## cubic double perovskite Ba2BiO6Ta, at a pressure of 5 GPa
PBEsol results
volume: 15.2 Å³ per atom

## tetragonal Si4TaZr5 (P4/m, no. 83), biaxially strained by +1.2% in the (001) plane
r²SCAN results
strain normal to the (001) plane: -1.038 %

## trigonal F6NiSn2 (P-3, no. 147), treated as non-magnetic
r2SCAN+rVV10 results
volume: 13.9 Å³ per atom

## tetragonal Al2Ir2MnNiTi2 (P-4m2, no. 115)
RPA@r2SCAN results
remark: doubtful: it includes the strain energy of another functional's geometry
energy of formation: -0.80 eV per atom

## rhombohedral Cu5Ni2 (R-3m, no. 166)
PET-OMat-S (machine-learned potential) results
lowest optical phonon at the zone centre (negative if imaginary): 51.06 cm⁻¹

## rhombohedral Al2Ga3P4Sb (R3m, no. 160), biaxially strained by -0.75% in the (11-20) plane
HSE06 results
calculated band gap: 0.57 eV

## NbMoSi2C4 (P3m1), P3m1 order with 30% unlike pairs
PET-OMat-S (machine-learned potential) results
elastic constant C44: 35.90 GPa
highest zone-centre vibration of the computed cell: 774.3 cm⁻¹
energy relative to the P3m1 order with 40% unlike pairs: -54.23 meV/atom
Poisson's ratio (Hill average): 0.345
longitudinal speed of sound in a polycrystal: 7.478 km/s
transverse speed of sound in a polycrystal: 3.636 km/s

## orthorhombic C2H2N2S2 (Pbca, no. 61)
GW (G0W0 from r2SCAN) results
calculated smallest direct gap: 5.142 eV

## triclinic O2Si (P1, no. 1), uniaxial strain ε = -1% along [100]
HSE06 results
volume: 17.0 Å³ per atom
experiment: unstrained O2Si (P1): volume 14.74 Å³/atom (diffraction)

## Tl4SSe (C2/m), -2.4% biaxial strain in the (010) plane, other dimensions held
r2SCAN+rVV10 results
mean distance to the nearest neighbour: 2.904 Å
shortest distance from S to its first shell of neighbours: 2.859 Å
longest distance from S to its first shell of neighbours: 2.932 Å

## stannite-type Cu2MnS4Sn, uniaxial strain ε = +0.5% along [001]
PBEsol results
density of states within about 0.2 eV of the Fermi level: 0.154 states/eV per atom
spin polarisation near the Fermi level: 26.81 %
largest spin moment on one atom: 3.991 μB
energy relative to the unstrained cell: 0.051 meV/atom
uniaxial stress, positive in tension: 0.226 GPa
experiment: Cu2MnS4Sn (I-42m): ordered moment 4.28 μB (for Mn, at 2 K, by neutron diffraction, on a single crystal)

## Mg3Pb4S3Se4 (R3m)
PBEsol results
volume: 23.6 Å³ per atom